First-principles data

With r²SCAN, we obtain for a (110) slab of monoclinic strontium vanadium oxide (Sr2V2O7) (#12) (11.8 Å thick layer) an ionisation energy of 6.36 eV.

Calculations on a (11-20) slab of rhombohedral Ca2NH (#166) (7.1 Å thick layer) with r2SCAN+rVV10 yield an ionisation energy of 2.96 eV.

Calculations on a (100) slab of tetragonal titanium manganese oxide (TiMnO4) (#119) (3.7 Å thick layer) with vdW-DF-C09 yield an ionisation energy of 6.22 eV.

Calculations on a sheet of rhombohedral zirconium sulfide (ZrS2) (#166) (3 monolayers) with LDA yield an ionisation energy of 6.49 eV. Experimentally, ZrS2 (P-3m1) has an ionisation energy of 6.9 eV (single crystal, (001) face, photoemission threshold).

With GGA-PBEsol, we obtain for a (100) slab of orthorhombic K3H2F (#71) (9.7 Å thick layer) an ionisation energy of 3.49 eV.

With HISS+SOC, we obtain for the (11-20) surface of Ga4AlP3As2 (R3m) (3.9 Å film) an ionisation energy of 6.27 eV.

With rVV10, we obtain for a (001) film of rubidium sodium magnesium oxide (RbNaMgO2) (thickness t ≈ 9 Å (ordered-cell indices), Cs substitution at the outermost Rb sites) an ionisation energy of 3.29 eV.

With r²SCAN, we obtain for a (11-20) slab of hexagonal calcium silver gold arsenide (Ca2AgAuAs2) (#187) (8.8 Å thick layer) an ionisation energy of 4.24 eV.

Calculations on the (010) surface of ZrSSe (Pnma) (7.7 Å film) with HSE06 yield an ionisation energy of 6.07 eV.

With LDA, we obtain for a (0001) slab of rhombohedral magnesium nickel oxide (MgNiO3) (#148) (4.5 Å thick layer) an ionisation energy of 4.48 eV.

Calculations on a (010) slab of monoclinic Ba2HgO2Br2 (#12) (10.6 Å thick layer) with r²SCAN yield an ionisation energy of 5.18 eV.

With GGA-PBEsol, we obtain for a (110) slab of cubic titanium rhodium arsenide (TiRhAs) (#216) (8.2 Å thick layer) an ionisation energy of 4.22 eV.

Calculations on a (10-10) slab of trigonal calcium tin telluride (CaSn2Te3) (#164) (11.6 Å thick layer) with r²SCAN yield an ionisation energy of 4.94 eV.

With SCAN, we obtain for the (11-20) surface of RbIrTe2 (R-3m) (8.2 Å film) an ionisation energy of 3.42 eV.

With HSE12s, we obtain for a (100) slab of orthorhombic Mg3S2Se (#71) (7.4 Å thick layer) an ionisation energy of 5.85 eV.

Calculations on a sheet of monoclinic Sb2Te5 (#12) (3 monolayers) with MS-PBEl yield an ionisation energy of 4.88 eV.